ScAl3O6 in No. 146 by PBEsol -> calculated electronic band gap 5.13 eV
NbTi5C2N2 in No. 5, -1% biaxial strain in the (001) plane by PBEsol -> electronic DOS in a window of about ±0.2 eV centered on the Fermi energy 0.595 states/eV per atom, ΔE vs. the undeformed cell 3.440 meV atom⁻¹, average in-plane stress (σxx + σyy)/2 (tensile > 0) -4.785 GPa
Ba2YNbO6 in No. 225 by GW (G0W0@PBE) -> calculated minimum vertical band gap 4.487 eV; vs measured: band gap 3.8 eV (powder, diffuse reflectance)
InAlO3 in No. 8 by GW (G0W0@PBE) -> calculated electronic band gap 3.59 eV
CuIn in No. 221 by PET-OMAD-S (machine-learned potential) -> mean atomic volume 16.6 Å³/atom
Pd4Al3Ge in No. 146 by r2SCAN -> ΔHf -0.79 eV/atom
W3CrO12 in R-3 by PET-OMAD-S (machine-learned potential) -> Hill shear modulus 57.63 GPa, VRH Young's modulus 111.1 GPa, elastic stiffness coefficient c11 117.6 GPa, elastic stiffness coefficient c12 1.42 GPa, elastic stiffness coefficient c13 -11.92 GPa, elastic stiffness coefficient c33 120.6 GPa
AlN, at 6 GPa by r2SCAN+D4 -> conduction-band effective mass 0.32 m_e
PbSi2C3 in No. 186 by PET-OMat-S (machine-learned potential) -> elastic stiffness coefficient c44 86.22 GPa, νH 0.211, polycrystalline P-wave velocity 6.798 km s⁻¹, transverse wave speed cT in a polycrystalline solid 4.112 km s⁻¹, elastic Debye temperature θD 575.7 K
W by PBEsol -> ρ_calc 19.44 g/cc, avg. NN distance rNN 2.732 Å, unit-cell parameter a 3.155 Å, average distance from the W site to its 8 nearest neighbors 2.732 Å; vs measured: density 19.3 g/cm³ (bulk), a = 3.165 Å (cubic, 293 K, asymmetric X-ray film method)
Mo in No. 194 by r2SCAN -> mean atomic volume 16.0 Å³/atom; vs measured: Mo (Im-3m): volume 15.59 Å³/atom (diffraction)
Ba3Pb3Ta4S16 in No. 12 by HSE06 -> calculated electronic band gap 2.56 eV